| formula | symmetry | case | method | remark | result | experimental value |
|---|---|---|---|---|---|---|
| RbCuC2 | P42/mmc | - | DFT (LDA) | - | volume per atom 23 Å³ per atom | volume = 25.13 Å³/atom (diffraction) |
| ZnFrAs | P-6m2 | - | vdW-DF-cx | - | compression modulus 33 GPa | - |
| Ti3Au | P4/mmm | - | DFT-PBEsol | - | formation enthalpy -0.3 eV/atom | - |
| InHf2Mg | P4/mmm | - | DFT-HSE06 | - | volume per atom 21 Å³ per atom | - |
| NiCo4Ir | C2 | - | DFT-r2SCAN | - | N(E) within ~0.4 eV of E_F 0.908 states/eV per atom; near-E_F spin polarization -60.66 %; highest spin magnetic moment among all atomic sites 1.938 Bohr magnetons | - |
| Zr2PdPtCu2In2 | Pmmm | 2 + 2 superlattice | DFT-PBEsol | - | volume per atom 17 Å³ per atom | - |
| Al2CrMnV4 | P-4m2 | (1,1) superlattice | DFT-PBEsol | - | volume per atom 13 Å³ per atom | - |
| MgGeSb2 | I-42d | - | GLLB-SC | - | hole effective mass m_h* harmonically averaged over directions 0.132 m_e | - |
| BiIn4Au4Sb | P-3m1 | (2,2) superlattice | DFT-r2SCAN | - | N(E) within ~0.4 eV of E_F 0.413 states/eV per atom | - |
| BiIn2Ni2Co2Sb | Pm | (1,1) superlattice | DFT-r2SCAN | - | formation enthalpy 0.1 eV/atom | - |
| Zr2TeSeS2 | Pm | (1,1) superlattice | r2SCAN+D3(BJ) | - | average distance from Se to its 3 nearest neighbors 2.678 Å; average distance from Te to its 3 nearest neighbors 2.902 Å | - |
| Cu2CoTa | Pmmn | - | DFT-r2SCAN | - | computed energy band gap 0.0 eV | - |
| InSr2Si | Amm2 | - | DFT-r2SCAN | - | volume per atom 32 Å³ per atom | - |
| rock-salt burnt lime | - | - | rigid-ion Morse (force field) | - | VRH shear modulus G 65.92 GPa; Young's modulus (Voigt–Reuss–Hill average) 167.2 GPa; elastic stiffness coefficient c11 269.3 GPa; elastic stiffness coefficient c12 45.61 GPa; elastic stiffness coefficient c44 45.59 GPa; ν_VRH 0.268 | shear modulus = 74 GPa (single crystal, 273 K), Young's modulus = 200 GPa (ceramic), C11 = 221.89 GPa (rock salt, 298 K, sound velocities), C12 = 60 GPa, C44 = 80.6 GPa (298 K, quoted from Dragoo and Spain), Poisson's ratio = 0.212 (rock salt, 298 K, Hill average of single-crystal constants, ultrasonic pulse) |
| Co2FeMnGe2 | Pmc2_1 | (1,1) superlattice | DFT-r2SCAN | - | power reflection coefficient at 589 nm 55.78 %; refractive index at a wavelength of 589 nm 3.253; refractive index at a wavelength of 193 nm 1.857; imaginary refractive index (193 nm) 2.015 | - |
| Ba6S5 | C2/m | - | SCAN+rVV10 | doubtful: it includes the strain energy of another functional's geometry | formation enthalpy -2.2 eV/atom | - |
| NiCoV2Si2 | P-6m2 | (1,1) superlattice | DFT-r2SCAN | - | volume per atom 12 Å³ per atom | - |
| ordered Mo0.5W0.5Ni3 | P4/mmm | (1,1) superlattice | OFR2 | - | N(E) within ~0.4 eV of E_F 1.528 states/eV per atom | - |
| PbThS3 | P2_1/m | - | DFT-HSE06 | - | computed energy band gap 1.8 eV | - |
| Rb2Pt3Se2S2 | Fmm2 | 1 + 1 superlattice | PET-OMat-S (machine-learned potential) | - | Debye temperature Θ_D from the average sound velocity 90.72 K | - |
| InZrHfMg | Pmma | (1,1) superlattice | DFT-HSE06 | - | N(E) within ~0.4 eV of E_F 0.666 states/eV per atom | - |
| Ni2CuPb | Pmmn | - | vdW-DF2 | - | computed energy band gap 0.0 eV | - |
| AuCoCaSiGe | Imm2 | (1,1) superlattice | DFT-HSE06 | doubtful | volume per atom 18 Å³ per atom | - |
| B4SbAsP2 | Pm | (1,1) superlattice | DFT-r2SCAN | - | effective mass of electrons 0.29 m_e | - |
| NKN (KNaNb2O6) | P4/mmm | (1,1) superlattice | evGW@r2SCAN | doubtful: differences from other cells or methods may come from unequal k-meshes, smearings or other settings | computed energy band gap 3.2 eV | - |
| rutile GeO2 | P42/mnm | - | rigid-ion Morse (force field) | - | volume per atom 9 Å³ per atom | volume = 9.26 Å³/atom (diffraction) |
| Pd3Pt2Co2Fe | I4mm | (1,1) superlattice | DFT-r2SCAN | - | computed energy band gap 0.0 eV | - |
| RuNiNb2 | P4/mmm | (1,1) superlattice | SevenNet-l3i5 (machine-learned potential) | - | compression modulus 209 GPa | - |
| PtNiCoFe | Pm | (2,2) superlattice | DFT-PBEsol | - | total magnetic moment per atom 1.4 Bohr magnetons per atom | Fe0.25Co0.25Ni0.25Pt0.25 (alloy, Fm-3m): saturation moment per atom = 1.456 μB (50 K, isothermal magnetization curve) |
| ZrSnPt2S2Se6 | Pm | 1 + 1 superlattice | r2SCAN+D3(BJ) | - | D_calc 6.860 g/cm3; average nearest-neighbor distance 2.500 Å; cell parameter a 6.292 Å; cell length b 3.723 Å; lattice constant c 11.95 Å; angle β between the conventional lattice vectors a and c 100.2 deg | - |
| D022 niobium trialuminide | - | - | r2SCAN+SOC | - | computed energy band gap 0.0 eV | NbAl3 (phase not stated): band gap = 0 eV (metallic, no gap) |
| CoTiSi | Pnma | - | HSEsol | - | N(E) within ~0.4 eV of E_F 0.463 states/eV per atom | - |